HSE06 hybrid DFT predicts that Sr$_{7}$Hf(BO$_{3}$)$_{6}$ (#148) has a calculated VBM–CBM gap of 6.12 eV.
HSE06 hybrid DFT predicts that K$_{2}$CeNpN$_{4}$ (#10) has a calculated VBM–CBM gap of 2.23 eV.
HSE06 hybrid DFT predicts that trigonal Li₂UF₆ (P-31m) has a calculated VBM–CBM gap of 3.66 eV.
HSE06 hybrid DFT gives La$_{2}$CoCu$_{3}$As$_{4}$ (#115) a calculated VBM–CBM gap of 0.00 eV.
r²SCAN+rVV10 gives C$_{14}$H$_{14}$CuN$_{4}$O$_{8}$ (#2) a calculated VBM–CBM gap of 1.81 eV.
HSE06 hybrid DFT gives Ba2Ca2Sb2Se (I4/mmm) a calculated VBM–CBM gap of 1.01 eV.
r2SCAN meta-GGA predicts that La$_{2}$YNi$_{2}$B$_{2}$N$_{3}$ (#139) has a calculated VBM–CBM gap of 0.00 eV.
r2SCAN meta-GGA gives Sc$_{3}$HfSi$_{8}$ (#25) a calculated VBM–CBM gap of 0.00 eV.
HSE06 hybrid DFT predicts that Na$_{3}$Y$_{2}$ScS$_{6}$ (#12) has a calculated VBM–CBM gap of 3.08 eV.
HSE06 hybrid DFT predicts that Na$_{2}$BeGeS$_{4}$ (#82) has a calculated VBM–CBM gap of 4.03 eV.
HSE06 hybrid DFT gives Na$_{2}$MnGa$_{2}$O$_{6}$ (#12) a calculated VBM–CBM gap of 4.22 eV.
HSE06 hybrid DFT predicts that Y$_{7}$BCl$_{12}$ (#148) has a calculated VBM–CBM gap of 0.00 eV.
r²SCAN+rVV10 gives YZrTe$_{3}$ (#12) a calculated VBM–CBM gap of 0.00 eV.
r2SCAN meta-GGA gives SrAlGeF (#129) a calculated VBM–CBM gap of 0.00 eV.
HSE06 hybrid DFT predicts that SrMn$_{2}$P$_{4}$ (#139) has a calculated VBM–CBM gap of 0.00 eV.
GW (G0W0@r²SCAN) predicts that 4H-gallium selenide has a calculated VBM–CBM gap of 2.21 eV. Experiment gives GaSe (P63mc) a band gap of 3.0 eV (film, 2 layers, 77 K, scanning tunnelling spectroscopy).
r2SCAN meta-GGA gives Mg2Ir3In (Cmmm) a calculated VBM–CBM gap of 0.00 eV.
HSE06 hybrid DFT predicts that orthorhombic H₄K₂LiRb (Cmcm) has a calculated VBM–CBM gap of 4.34 eV.
r2SCAN meta-GGA gives Li$_{2}$PaPuSe$_{4}$ (#10) a calculated VBM–CBM gap of 0.00 eV.
HSE06 hybrid DFT predicts that NaCuTiSe3 (P21/m) has a calculated VBM–CBM gap of 0.65 eV.
HSE06 hybrid DFT predicts that HfTeSe$_{4}$ (#12) has a calculated VBM–CBM gap of 1.02 eV.
HSE06 hybrid DFT gives HgCN2 (P21/c) a calculated VBM–CBM gap of 3.22 eV.
HSE06 hybrid DFT gives PaFeH$_{5}$ (#71) a calculated VBM–CBM gap of 0.50 eV.
HSE06 hybrid DFT gives LiTlTcF6 (P-31c) a calculated VBM–CBM gap of 4.25 eV.